First-principles data

compound	symmetry	system	functional	remark	result	measured
L12 Fe<sub>3</sub>Ga	-	-	MS-B86bl	-	calculated band gap 0.00 eV	-
cubic Cs<sub>2</sub>NaCdF<sub>6</sub>	Fm-3m	+2.4% biaxial strain in the (001) plane	DFT (r2SCAN)	-	volume 18.3 Å³ per atom	-
tetragonal CaMgZn<sub>2</sub>In	I-4m2	-	rVV10	-	volume 22.9 Å³ per atom	-
cubic Sr<sub>2</sub>TlTaO<sub>6</sub>	Fm-3m	-	DFT-PBEsol	-	calculated band gap 2.92 eV	-
monoclinic Mg<sub>5</sub>TaO<sub>6</sub>	C2/m	-	DFT (r2SCAN)	doubtful: a missing or small moment may come from starting with too little spin, or none	density of states within about 0.4 eV of the Fermi level 0.405 states/eV per atom	-
orthorhombic PbHg<sub>2</sub>ZnTe<sub>2</sub>S<sub>2</sub>	Pmm2	-	DFT (r2SCAN)	-	density 6.641 g/cm³; mean distance to the nearest neighbour 2.614 Å; lattice constant a 4.413 Å; lattice constant b 9.124 Å; lattice constant c 6.166 Å; mean distance from Te to its 4 nearest neighbours 2.845 Å	-
orthorhombic Na<sub>2</sub>TiSe<sub>3</sub>	Imm2	on the lattice of Ag2TiSe3	DFT-PBEsol	-	static permittivity 7.1	-
monoclinic CuPb<sub>2</sub>As<sub>3</sub>	Cc	+3% biaxial strain in the (010) plane	PET-MAD-S 1.6 (machine-learned potential)	-	volume 28.4 Å³ per atom	-
orthorhombic mercury(II) metavanadate	Amm2	-	DFT (LDA)	doubtful: it includes the strain energy of another functional's geometry	energy of formation -2.04 eV per atom	-
trigonal BeMn<sub>3</sub>Te<sub>4</sub>	P3m1	on the lattice of BeCd3Te4	DFT (r2SCAN)	-	largest spin moment on one atom 4.661 μB	-
Ca4Bi2O	I4/mmm	+4.5% shear strain between [001] and [110]	DFT-PBEsol	without LO-TO splitting	top optical phonon 313 cm⁻¹	-
trigonal RaMgSbH	P3m1	-	mTASK	-	calculated band gap 3.23 eV	-
Ba4CaSe5	R-3m	-	hybrid DFT (HSE06)	-	calculated smallest direct gap 3.133 eV	-
tetragonal Nb<sub>5</sub>Mo<sub>3</sub>	P4/mmm	+2% biaxial strain in the (100) plane	HISS	-	density of states within about 0.2 eV of the Fermi level 0.739 states/eV per atom; energy relative to the unstrained cell 17.47 meV/atom; mean in-plane stress, positive in tension 7.939 GPa	-
NbWAl	I4mm	-	rev-vdW-DF2	-	volume 16.5 Å³ per atom	-
cubic tin disulfide	Fd-3m	-	HSE06+D3(BJ)	-	calculated smallest direct gap 2.172 eV	SnS2 (CdI2 type (C6), P-3m1): smallest direct gap = 2.88 eV (direct transition, optical absorption)
trigonal TaMoN<sub>2</sub>	P321	-	WC	-	density of states within about 0.4 eV of the Fermi level 0.542 states/eV per atom	-
Sm2ZnAl	Cmmm	-	N12	-	largest spin moment on one atom 5.541 μB	-
CaCu2Sn	R-3m	-	DFT (r2SCAN)	-	energy of formation -0.26 eV per atom	-
tetragonal In<sub>2</sub>BP<sub>3</sub>	I-4m2	-	DFT-PBEsol	-	lowest optical phonon at the zone centre (negative if imaginary) 51.81 cm⁻¹; mean lattice thermal conductivity at 300 K 11.40 W/(m K); lattice thermal conductivity across the c axis at 300 K 13.19 W/(m K); mean lattice thermal conductivity at 300 K with a single isotope of each element 11.45 W/(m K)	-
CaRhSi3	I4mm	-	PET-OMAD-S (machine-learned potential)	-	bulk modulus 103 GPa	-
monoclinic Ba<sub>2</sub>BiTaO<sub>6</sub>	-	-	DFT (r2SCAN)	-	mean distance from Ba to its 5 nearest neighbours 2.793 Å	-
PbCl4	I-42m	at 1.5 GPa	r2SCAN+D3(BJ)	-	calculated band gap 1.78 eV	-
cubic Li<sub>2</sub>ZnSi	F-43m	-	mTASK	-	hole mass (harmonic mean over directions) 0.126 m_e	-
orthorhombic MgNi<sub>5</sub>	Cmmm	-	DFT-PBEsol	-	density of states within about 0.2 eV of the Fermi level 1.279 states/eV per atom; spin polarisation near the Fermi level -63.32 %; shear modulus (Hill average) 83.93 GPa; Young's modulus (Hill average) 216.7 GPa; largest spin moment on one atom 0.454 μB; Poisson's ratio (Hill average) 0.291	-
In3IrAu2	P4/mmm	-	DFT (LDA)	doubtful: it includes the strain energy of another functional's geometry	energy of formation -0.05 eV per atom	-
LiNO3	R-3c	-	DFT-PBEsol	without LO-TO splitting	top optical phonon 1410 cm⁻¹	highest zone-centre phonon = 1385 cm⁻¹ (single crystal, polarized Raman spectroscopy)
tetragonal ScHfAu<sub>4</sub>	P4/mmm	-	DFT-PBEsol	-	lowest optical phonon at the zone centre (negative if imaginary) 65.12 cm⁻¹; resistivity from phonons at 300 K (in the basal plane) 11.76 μΩ cm; resistivity from phonons at 300 K (along c) 117.1 μΩ cm; electron-phonon coupling constant λ 0.177; electrons' mean free path at 300 K 14.47 nm	-
B1 lead telluride	-	+0.75% uniaxial strain along [110]	hybrid DFT (HSE06)	-	calculated smallest direct gap 1.220 eV	unstrained PbTe (rocksalt, Fm-3m): smallest direct gap = 0.32 eV (300 K, direct)
monoclinic GaAl<sub>2</sub>BSb<sub>4</sub>	Pm	-	PET-OMAD-S (machine-learned potential)	-	shear modulus (Hill average) 31.53 GPa; Young's modulus (Hill average) 80.03 GPa; Poisson's ratio (Hill average) 0.269; Vickers hardness (empirical estimate) 4.761 GPa; longitudinal speed of sound in a polycrystal 4.463 km/s; transverse speed of sound in a polycrystal 2.508 km/s	-
Rb2MgI4	I4/mmm	-	DFT-PBEsol	-	elastic constant C33 27.03 GPa; elastic constant C44 2.66 GPa; Poisson's ratio (Hill average) 0.329; longitudinal speed of sound in a polycrystal 2.329 km/s; transverse speed of sound in a polycrystal 1.175 km/s; elastic Debye temperature 112.4 K	-
trigonal ZrGeC<sub>2</sub>	P3m1	-	DFT (r2SCAN)	doubtful	mean electron mass 0.35 electron masses	-